When SnZrO₄ [Cmmm] (biaxially strained by -2% in the (010) plane) is calculated with MACE-MPA-0 (machine-learned potential), the E_strained − E_unstrained is 16.91 meV/atom and the half-trace of the in-plane stress tensor (compression negative) is -10.74 GPa. We ran CHGNet 0.3.0 (machine-learned potential) on rhombohedral aluminium fluoride and found that its mean atomic volume is 12 Å³/atom. Experiment gives it a volume of 10.90 Å³/atom (diffraction). When Zn₂HgCdS₄ [P3m1] (P3m1 ordering, 10% unlike pairs) is calculated with DFT (r2SCAN), the relative energy taking the P3m1 atomic ordering with 20% unlike-species pairs as zero is 0.176 meV/atom. When a sheet of Sb2Te3 (+3% biaxial strain in its plane) is calculated with DFT (r2SCAN), the ionization potential (IP) is 5.2 eV. We ran DFT (PBE) on BaPI [Cc] (+2.4% biaxial strain in the (010) plane) and found that its lattice parameter along the a axis is 10.39 Å, its lattice parameter b is 4.948 Å, its cell parameter along the c axis is 9.893 Å, its crystallographic density Dx is 4.351 g cm⁻³, its ⟨dNN⟩ is 2.884 Å and its minimum first-shell coordination distance d_min of I is 2.635 Å. We ran DFT (PBE) on TcO2 [I41/amd] and found that its density of states within about 0.2 eV of the Fermi energy is 0.824 states/eV per atom and its total energy with respect to the P21/c structure is 277.3 meV/atom. When an atomically thin sheet of ZnMgBr₄ (constrained to the MgCdBr₄ lattice) is calculated with DFT (PBEsol), the ⟨dNN⟩ is 2.652 Å, the out-of-plane distance between the outermost atoms is 2.892 Å and the mean bond length between the Zn site and its 6 nearest neighbours is 2.645 Å. When Ga₄CuCdO₈ [F4̄3m] is calculated with DFT (LDA), the net magnetization is 0.1 μ_B/atom. We ran DFT (PBEsol) on TiZrBa₂O₆ [P4/mmm] and found that its calculated E_gap is 2.3 eV. Experimentally, TiZrBa2O6 (alloy, Pm-3m) has a band gap of 3.3 eV (diffuse reflectance). We ran DFT (LDA) on an atomically thin sheet of HfSSe (constrained to the PtSSe lattice) and found that its ionization potential (IP) is 5.8 eV. We ran MACE-MPA-0 (machine-learned potential) on Zr2Nb3CN4 [Immm] (-1% biaxial strain in the (001) plane) and found that its mean atomic volume is 12 Å³/atom. When CsW3O9 [P6/mmm] is calculated with DFT (LDA), the density of states within about 0.4 eV of the Fermi energy is 0.127 states/eV per atom.